{"formula": "β-gallium(II) sulfide", "sg": "P6_3/mmc, hexagonal", "case": "isolated sheet, 3 layers", "xc": "HSE06@PBE", "ionization energy [eV]": 6.33, "measured": "GaS (P63/mmc): ionisation energy = 6.5 eV (ultraviolet photoemission in ultrahigh vacuum)"}
{"formula": "S1 Se1 Te1 Zn3", "sg": "P3m1, trigonal", "xc": "PET-OMat-S (machine-learned potential)", "formation energy [eV/atom]": -0.62}
{"formula": "Cd6 Sb1 Sn1", "sg": "P4/mmm, tetragonal", "case": "lead on the tin site, 1 in 4", "xc": "revPBE", "remark": "doubtful", "density of states within about 0.4 eV of the Fermi level [states/eV per atom]": 0.301}
{"formula": "Sb2 Sc2 Se1 Te5", "sg": "Cm, monoclinic", "case": "isolated sheet, 1 layer", "xc": "PBE+D3(BJ)", "cleavage energy [J/m2]": 0.43}
{"formula": "Nb1 W3", "sg": "Fm-3m, cubic", "xc": "PBE", "density [g/cm³]": 16.19, "mean distance to the nearest neighbour [Å]": 2.779, "lattice constant a [Å]": 6.418, "mean distance from Nb to its 8 nearest neighbours [Å]": 2.779, "mean distance from W to its 8 nearest neighbours [Å]": 2.779}
{"formula": "TiO2(B)", "sg": "C2/m", "case": "(110) surface, 10.7 Å film", "xc": "PBEsol", "electron affinity [eV]": 4.58, "measured": "TiO2 (phase not stated): electron affinity = 4.8 eV (single crystal, (110) face, derived from measured work function minus bulk Fermi level depth, UPS and conductivity)"}
{"formula": "MnP-type ruthenium monophosphide", "xc": "PBEsol", "volume [Å³/atom]": 13.1}
{"formula": "Pb3Hf2TiO9", "sg": "Cm", "xc": "PBE", "formation energy [eV/atom]": -2.49}
{"formula": "nickel cobalt sulfide", "sg": "Fd-3m, cubic", "xc": "PET-OMat-S (machine-learned potential)", "volume [Å³/atom]": 14.5}
{"formula": "Hf3 O8 Zr1", "sg": "P-42m, tetragonal", "xc": "SevenNet-l3i5 (machine-learned potential)", "formation energy [eV/atom]": -3.45}
{"formula": "Hf1 O8 Si1 Sn2", "sg": "Cmm2, orthorhombic", "xc": "HSE06@PBE", "calculated widest gap near the Fermi level [eV]": 3.837, "calculated gap between filled and empty levels [eV]": 3.837}
{"formula": "BaCuF4", "sg": "Cmc21", "case": "(010) surface, 7.1 Å film", "xc": "HSE06", "remark": "doubtful", "largest spin moment on one atom [μB]": 0.831}
{"formula": "Cl1 I2 Y3", "case": "isolated sheet", "xc": "PBEsol", "remark": "doubtful: the cell and its end members may not have kept one structure", "energy of mixing from YCl and YI as such sheets [meV/atom]": -4.804}
{"formula": "MgZnO2", "sg": "R-3m", "case": "(11-20) surface, 4.5 Å film", "xc": "r2SCAN", "ionization energy [eV]": 4.53}
{"formula": "Bi3 Se4", "sg": "R-3m, rhombohedral", "case": "isolated sheet, 2 layers", "xc": "PBE+D3(BJ)", "calculated band gap [eV]": 0.00}
{"formula": "AcH2", "sg": "Fm-3m", "case": "N substituting for H, 1 in 32", "xc": "r2SCAN", "substitution energy [eV]": -1.12}
{"formula": "W2S3Se", "sg": "Cm", "case": "sheet, 1 layer", "xc": "LDA", "remark": "doubtful", "ionization energy [eV]": 5.58}
{"formula": "Cl6 Cs1 Rb1 Sn1", "sg": "F-43m, cubic", "case": "neutral vacant tin site, 36-atom cell, from the pure elements", "xc": "LDA", "formation energy [eV]": 7.82}
{"formula": "B1 H1 In1 O9 P2 Rb1", "sg": "P-1, triclinic", "xc": "PBEsol+D3(BJ)", "formation energy [eV/atom]": -2.20}
{"formula": "(1 0 0) rubidium germanium chloride surface", "sg": "P2_1/m, monoclinic", "case": "21.9 Å film", "xc": "PET-OMAD-S (machine-learned potential)", "surface energy [J/m2]": 0.11}
{"formula": "Hf3 S1 Se7 Zr1", "sg": "Cm, monoclinic", "xc": "PBE", "remark": "doubtful: it includes the strain energy of another functional's geometry", "formation energy [eV/atom]": -1.41}
{"formula": "vanadium(III) oxide chloride", "sg": "Pmmn, orthorhombic", "case": "isolated sheet, 1 layer", "xc": "LDA", "work function [eV]": 5.31}
{"formula": "(10-10) 211 MAX phase Ti2AlC surface", "case": "5.3 Å film", "xc": "PBE", "mean distance to the nearest neighbour [Å]": 2.233, "distance between the film's outermost nuclei [Å]": 5.644, "shortest distance between two atoms [Å]": 2.038}
{"formula": "S1 Te2 Y2", "case": "neutral antisite sulfur on the tellurium sublattice in a sheet, 35-atom cell", "xc": "LDA", "ionization energy [eV]": 5.97}